Simulation summary

AlLuBr$_{4}$Cl$_{2}$ in C2, no. 5 | optB88-vdW (remark: doubtful) | reciprocal of the direction-averaged inverse hole effective mass: 1.631 m0
Y8Si5C in I-4, +1.2% biaxial strain in the (001) plane | r²SCAN+SOC | D(E) averaged from about 0.4 eV below to about 0.4 eV above E$_{F}$: 0.343 states/eV per atom | E$_{strain}$: 3.689 meV atom⁻¹ | average in-plane stress (tensile positive): 2.037 GPa
IrMoGe in Imma, no. 74 | BEEF-vdW | V/N: 15 Å³/atom
MoNb$_{4}$Si in Cmmm, no. 65 | PET-OMat-S (machine-learned potential) | V/N: 17 Å³/atom
CdZnSSe in Cm, no. 8 | DFT-HSE06 | E$_{f}$: -0.8 eV per atom
Ga$_{4}$SrBa$_{3}$Si$_{4}$ in P$\bar{6}$m2, no. 187 | WC (remark: doubtful: it includes the strain energy of another functional's geometry) | energy of mixing ΔE$_{mix}$ (reference states: SrGaSi and BaGaSi, both in space group P$\bar{6}$m2): 4.598 meV atom⁻¹
TiAuIn2 in P4/mmm | DFT-r2SCAN | minimum optical phonon frequency ω$_{min}$ at the Γ point (imaginary modes negative): 56.31 cm-1
YCoSi in P4/nmm | DFT-r2SCAN | total magnetic moment per atom: 0.1 μB per atom
ZrSiC$_{2}$ in P6$_{3}$mc, no. 186, (0001)-plane biaxial strain: -0.75% | PET-OMat-S (machine-learned potential) | E$_{strain}$: 1.411 meV atom⁻¹ | average in-plane stress (tensile positive): -2.218 GPa
P$_{3}$Cl in Cmc2$_{1}$, no. 36 | SevenNet-l3i5+D3(BJ) (machine-learned potential) (remark: doubtful: it relaxed to a cell whose proportions differ from the given one's by over 8%; without LO-TO splitting) | top zone-centre optical mode: 439 cm-1
RhAgS$_{2}$ in R3m, no. 160 | DFT (LDA) | theoretical bandgap energy: 0.4 eV
Ga2Al3P3As2 in Imm2, at 2 GPa | GFN1-xTB (tight binding) | V/N: 21 Å³/atom
InPd$_{3}$ in Pm$\bar{3}$m, no. 221, [001] axis strained uniaxially by -1% | TPSS | V/N: 16 Å³/atom
CsRbO2 in Imm2 | DFT-PBEsol | V/N: 24 Å³/atom
InCu$_{2}$Ba in R$\bar{3}$m, no. 166 | HSEsol+SOC | D(E) averaged from about 0.2 eV below to about 0.2 eV above E$_{F}$: 0.546 states/eV per atom | mean Fermi speed: 5.410 10⁵ m/s
BSi$_{2}$P in I$\bar{4}$2d, no. 122, [100] axis strained uniaxially by +1.2% | DFT-PBEsol | E$_{strain}$: 1.174 meV atom⁻¹ | axial stress under uniaxial loading (tensile positive): 2.237 GPa
AlInY$_{2}$ in Amm2, no. 38 | PET-OMAD-S (machine-learned potential) | minimum optical phonon frequency ω$_{min}$ at the Γ point (imaginary modes negative): 95.47 cm-1
IrLiCs$_{2}$Cl$_{6}$ in P$\bar{3}$m1, no. 164 | DFT-r2SCAN | ε$_{s}$: 7
CeNI in P4/nmm, no. 129 | rVV10 | V/N: 25 Å³/atom
Li2InAlSe3S in P1 | DFT-r2SCAN | crystallographic density D$_{x}$: 3.701 g/cm^3 | average nearest-neighbor distance ⟨d$_{NN}$⟩: 2.389 Å | length of lattice vector a: 5.830 Å | lattice parameter b: 5.887 Å | cell parameter along the c axis: 6.897 Å | mean nearest-neighbour (NN) distance of selenium for a coordination number of 4: 2.525 Å
Bi$_{2}$K$_{2}$O$_{5}$ in P1, no. 1 | DFT-PBEsol | relative permittivity ε$_{r}$ (electronic contribution, averaged over directions): 3.893 | isotropically averaged refractive index n(λ → ∞): 1.973
CdZnHgSe$_{3}$ in Cc, no. 9, under uniaxial strain of +2% in the [010] direction, other dimensions fixed | DFT-PBEsol (remark: without LO-TO splitting) | top zone-centre optical mode: 202 cm-1
H-lanthanum orthoborate in P2$_{1}$/m, no. 11 | PET-OMAD-S (machine-learned potential) | V/N: 13 Å³/atom; vs lab value: volume = 12.86 Å³/atom (diffraction)
Al$_{4}$InAsSb$_{4}$ in R3m, no. 160, same cell size and shape as GaAl$_{4}$AsSb$_{4}$ | PET-OMAD-S (machine-learned potential) (remark: without LO-TO splitting) | top zone-centre optical mode: 362 cm-1
silver zinc phosphate (AgZnPO$_{4}$) in I$\bar{4}$, no. 82, (001)-plane biaxial strain: +1.6% | SevenNet-0 (machine-learned potential) | E$_{strain}$: 1.295 meV atom⁻¹ | average in-plane stress (tensile positive): 0.890 GPa
Tl2In2BrCl5 in P1 | DFT-PBEsol | crystallographic density D$_{x}$: 4.685 g/cm^3 | average nearest-neighbor distance ⟨d$_{NN}$⟩: 2.717 Å | length of lattice vector a: 7.404 Å | lattice parameter b: 7.627 Å | cell parameter along the c axis: 7.679 Å | ⟨d$_{NN}$⟩ for Cl: 2.542 Å
Cr3ReFe2Al2 in Fmmm | DFT-HSE06 | speed of sound (shear waves, polycrystal): 4.184 km/s | Debye temperature from elastic constants: 606.7 K
HfGeO4 in Pmn21 | PET-OMat-S (machine-learned potential) | G$_{H}$: 111.5 GPa | E$_{VRH}$: 283.4 GPa | Hill-averaged Poisson ratio: 0.271 | polycrystalline longitudinal elastic wave velocity v$_{l}$: 6.761 km/s | speed of sound (shear waves, polycrystal): 3.788 km/s | Debye temperature from elastic constants: 560.6 K
In$_{3}$ScLa$_{2}$Te$_{6}$ in Cm, no. 8 | DFT-HSE06 | V/N: 36 Å³/atom
1T-VSe2 in P-3m1, +1.5% shear strain between [1-100] and [11-20] | HSE06+D3(BJ) (remark: doubtful: the cell isn't fully relaxed) | theoretical bandgap energy: 0.0 eV
Ga2CuAgTe2S2 in #5 | DFT-r2SCAN | crystallographic density D$_{x}$: 5.445 g/cm^3 | average nearest-neighbor distance ⟨d$_{NN}$⟩: 2.408 Å | length of lattice vector a: 13.06 Å | lattice parameter b: 5.677 Å | cell parameter along the c axis: 5.700 Å | conventional unit cell angle β: 114.5 deg
ZrS2 in R-3m, +1% biaxial strain in the (0001) plane | r²SCAN+D3(BJ) | minimum optical phonon frequency ω$_{min}$ at the Γ point (imaginary modes negative): 20.79 cm-1